Calculated properties

ordered Mg$_{0.5}$Cd$_{0.5}$SiP$_2$ [I-4, No. 82], (001) biaxial strain, ε$_∥$ = +2.4%, ε$_⊥$ = 0 | DFT-r2SCAN | energy relative to the unstrained structure 13.18 meV per atom | average in-plane stress (σ$_{xx}$ + σ$_{yy}$)/2 (tensile > 0) 3.969 GPa
BaAuSi$_2$Ge [I4mm, No. 107] | DFT-HSE06 (remark: without LO-TO splitting) | ω$_{max}$(Γ) 309 cm-1
Fr$_2$KAsH$_2$F$_4$ [I4/mmm, No. 139] | DFT-HSE06 | single-crystal elastic constant C13 13.72 GPa | single-crystal elastic constant C33 39.76 GPa | single-crystal elastic constant C44 12.21 GPa | Poisson's ratio ν$_H$ in the Hill approximation 0.268 | longitudinal sound velocity v$_l$ (polycrystalline) 2.976 km/s | v$_t$ (polycrystal) 1.676 km/s
AuAlS$_2$ [C2/c, No. 15], -0.75% biaxial strain parallel to (001) | DFT-HSE06 | calculated bandgap energy 1.50 eV
fcc palladium, uniaxially strained by +0.8% along [111] | EAM (force field) | V/N 14.8 A^3/atom [observed: unstrained Pd (Fm-3m): volume 14.75 Å³/atom (diffraction)]
NbWTiC3 [Cm] | DFT-PBEsol | E$_f$ -0.20 eV atom⁻¹
InGaNBi [P3m1] | PET-OMAD-S (machine-learned potential) | V/N 21.7 A^3/atom
ordered Ba$_3$In$_{0.5}$Ga$_{0.5}$O$_5$ [I-42m, No. 121] | rev-vdW-DF2 | density of states within about 0.4 eV of the Fermi energy 1.101 states/eV per atom
Sc$_3$Pt$_2$ [P-3m1, No. 164] | rev-vdW-DF2 | V/N 20.2 A^3/atom
Ti$_4$MoCu$_3$ [P4mm, No. 99] | DFT-PBEsol (remark: without LO-TO splitting) | ω$_{max}$(Γ) 285 cm-1
FrKI$_2$ [R-3m, No. 166] | PET-MAD-S 1.6+D3(BJ) (machine-learned potential) | min. optical phonon freq. at Γ (imag. as negative) 35.10 cm-1
MgPd$_2$Ag [Fm-3m, No. 225] | optB88-vdW (remark: doubtful: it includes the strain energy of another functional's geometry) | E$_f$ -0.43 eV atom⁻¹
ordered Sn$_{0.5}$Ge$_{0.5}$S$_2$ [I-4, No. 82], +3% biaxial strain parallel to (100) | DFT (LDA) | min. optical phonon freq. at Γ (imag. as negative) 66.25 cm-1
VPtGe [P2$_1$/m, No. 11] | BEEF-vdW | density of states within about 0.2 eV of the Fermi energy 0.566 states/eV per atom
PdNiAuIn [Pmmm], -3% biaxial strain in the (001) plane | DFT-r2SCAN | maximum first-shell bond length around gold 2.876 Å | strain perpendicular to the (001) plane 3.400 %
Sn$_5$PbAs$_6$ [Cm, No. 8] | rVV10 | min. optical phonon freq. at Γ (imag. as negative) 33.57 cm-1